Formula, Space group, System, Method, Remark, Result, measured
Co2Ge2Ni, R3m, -, DFT-PBEsol, -, density of states within about 0.2 eV of the Fermi level 0.500 states/eV per atom, -
CaFe4MgO6, C2/m, -, DFT-r2SCAN, doubtful: the cell is unstable against strain in DFT, shear modulus (Hill average) 73.12 GPa; Young's modulus (Hill average) 189.6 GPa; Poisson's ratio (Hill average) 0.297; longitudinal speed of sound in a polycrystal 7.042 km/s; transverse speed of sound in a polycrystal 3.785 km/s; elastic Debye temperature 576.3 K, -
O6Os2Sr, P-31m, +0.5% biaxial strain in the (0001) plane, DFT-PBEsol, -, "energy relative to the unstrained cell 0.595 meV/atom; mean in-plane stress, positive in tension 1.377 GPa", -
ordered Mg0.4Cd0.6S0.8Se0.2, R3m, -, DFT (LDA), -, volume 24.3 Å³ per atom, -
Ag4Pd4Pt, I4/mmm, +2% uniaxial strain along [001], DFT-r2SCAN, -, lattice constant a 8.472 Å; lattice constant c 3.992 Å; density 12.20 g/cm³; mean distance to the nearest neighbour 2.799 Å; shortest distance from Ag to its first shell of neighbours 2.800 Å; longest distance from Ag to its first shell of neighbours 2.872 Å, -
Bi2O7Sr2, Imma, -0.8% uniaxial strain along [001], CHGNet 0.3.0 (machine-learned potential), without LO-TO splitting, top optical phonon 579 cm⁻¹, -
BHf3N2, Immm, -1.5% biaxial strain in the (001) plane, WC, -, calculated band gap 0.00 eV, -
NiRh2, I4/mmm, on the lattice of IrRh2, DFT-HSE06, -, net moment 1.17 μB per atom, -
C4CaCdN4S4, C2, -, PET-OMAD-S (machine-learned potential), -, lowest optical phonon at the zone centre (negative if imaginary) 58.29 cm⁻¹, -
YPtGe, P63mc, -, MACE-MPA-0 (machine-learned potential), -, volume 20.1 Å³ per atom, -
Ag2Au2InLa, Imm2, -, DFT-HSE06, -, energy of formation -0.45 eV per atom, -
FeGaMg, I4mm, -, HISS, not the ground state; doubtful: it relaxed to a cell whose proportions differ from the given one's by over 8%, density of states within about 0.2 eV of the Fermi level 0.216 states/eV per atom; spin polarisation near the Fermi level -26.84 %; largest spin moment on one atom 2.879 μB, -
Ni2PdZn, P4/mmm, -, r2SCAN+rVV10, -, volume 12.1 Å³ per atom, -
Zn3NCl2I, Pm, -, DFT-PBEsol, -, volume 21.3 Å³ per atom, -
CaFeOS, P21, -, DFT-HSE06, -, volume 17.9 Å³ per atom, "CaFeOS (P63mc): volume = 17.29 Å³/atom (293 K, diffraction)"
CuSnTi2, P4/mmm, -, HSE12s, -, lowest optical phonon at the zone centre (negative if imaginary) 109.3 cm⁻¹, -